EAM (force field) gives intermetallic Fe6CoPt5 [#123] a shear modulus (Hill average) of 42.90 GPa, a Young's modulus (Hill average) of 119.6 GPa, an elastic constant C11 of 256.1 GPa, an elastic constant C12 of 175.7 GPa, an elastic constant C13 of 186.2 GPa and an elastic constant C33 of 179.7 GPa.
revPBE predicts that chromium niobium carbide (CrNbC2) [#166] has a net moment of 0.43 μB/atom.
r2SCAN meta-GGA predicts that Ta2NbVO10 [Pm] (+1% biaxial strain in the (100) plane) has a hole mass (harmonic mean over directions) of 2.627 m_e, an energy relative to the unstrained cell of 3.406 meV/atom and a mean in-plane stress, positive in tension of 4.335 GPa.
GGA-PBEsol predicts that orthorhombic RuSrO3 (+4.5% shear strain between [010] and [001]) has a density of states within about 0.4 eV of the Fermi level of 0.499 states/eV per atom, a spin polarisation near the Fermi level of -26.23 %, a largest spin moment on one atom of 1.018 μB, an energy relative to the unstrained cell of 5.346 meV/atom and a shear stress of 3.170 GPa. In the lab, unstrained RuSrO3 (perovskite, Pnma) shows an ordered moment of 1.4 μB (for Ru, neutron diffraction).
GGA-PBEsol predicts that ZnCdSSe [Pm] (+2% uniaxial strain along [010], other dimensions held) has a hole mass (harmonic mean over directions) of 0.228 m_e.
GGA-PBEsol gives magnesium zinc tin oxide (MgZnSn2O6) [#146] a theoretical smallest direct gap of 2.077 eV.
GGA-PBEsol gives intermetallic Co2NiAgAl4 [#47] a net moment of 0.12 μB/atom.
PBE+D4 predicts that ordered K0.5Na0.5F [#166] has a volume of 16.1 Å³/atom.
GGA-PBEsol predicts that Al2Ga4SbPAs4 [#5] (+2% biaxial strain in the (001) plane, other dimensions held) has a mean electron mass of 0.04 m_e.
MACE-MPA-0 (machine-learned potential) gives potassium scandium lead oxide (KScPb2O6) [#38] a lowest optical phonon at the zone centre (negative if imaginary) of -58.56 cm⁻¹.
GGA-PBEsol predicts that NaSbF6 [#225] (-0.8% uniaxial strain along [110]) has a static permittivity of 3.5.
r2SCAN meta-GGA gives intermetallic LiIrGa2 [#225] a density of states within about 0.2 eV of the Fermi level of 0.357 states/eV per atom and a mean Fermi velocity of 8.745 10⁵ m/s.
DFT-LDA predicts that AlGaAsSb [#160] (remark: doubtful) has a mean electron mass of 0.10 m_e.
GGA-PBEsol gives Hf2Co12P7 [P-6] a density of states within about 0.4 eV of the Fermi level of 0.752 states/eV per atom and a largest spin moment on one atom of 0.612 μB.
GFN1-xTB (tight binding) gives iridium nickel silicide (IrNi7Si8) [#8] (+3% biaxial strain in the (001) plane) (remark: doubtful: it relaxed to a cell whose proportions differ from the given one's by over 8%) a volume of 14.5 Å³/atom.
GGA-PBE predicts that intermetallic RhPd2 [#12] (-0.75% uniaxial strain along [100]) has a longest distance from Rh to its first shell of neighbours of 2.804 Å and a mean transverse strain of 0.253 %.
GGA-PBEsol gives a 2D form of gallium telluride (GaTe) an electron affinity of 3.82 eV.
rigid-ion Morse (force field) predicts that ScAlO3 [C2/m] (+1.6% biaxial strain in the (001) plane) has an energy relative to the unstrained cell of 6.090 meV/atom and a mean in-plane stress, positive in tension of 5.515 GPa.
DFT-LDA gives intermetallic Pd2Ni3 [#71] (spins alternating (110) planes) (remark: doubtful: it includes the strain energy of another functional's geometry) an energy relative to the ferromagnetic start of 45.72 meV per Ni atom.
MACE-MPA-0 (machine-learned potential) predicts that ZrCa3CAs2 [#187] has an elastic constant C11 of 45.84 GPa, an elastic constant C12 of 69.19 GPa, an elastic constant C13 of 45.73 GPa, an elastic constant C33 of 59.64 GPa and an elastic constant C44 of 22.55 GPa.
GGA-PBE gives barium strontium zirconium oxide (BaSrZr2O6) [#38] a mean electron mass of 0.50 m_e.
GGA-PBE gives Ti2HfMoSi4 [Pmm2] (at 2 GPa) (remark: doubtful) a density of states within about 0.2 eV of the Fermi level of 0.628 states/eV per atom.
MACE-MPA-0 (machine-learned potential) gives rutile IrO2 (+1.5% biaxial strain in the (110) plane) (remark: without LO-TO splitting) a top optical phonon of 653 cm-1. Experimentally, unstrained IrO2 (rutile, P42/mnm) has a highest zone-centre phonon of 752 cm⁻¹ (Raman scattering).
GGA-PBEsol gives ordered Ga0.5Al0.5P [#156] (remark: without LO-TO splitting) a top optical phonon of 438 cm-1.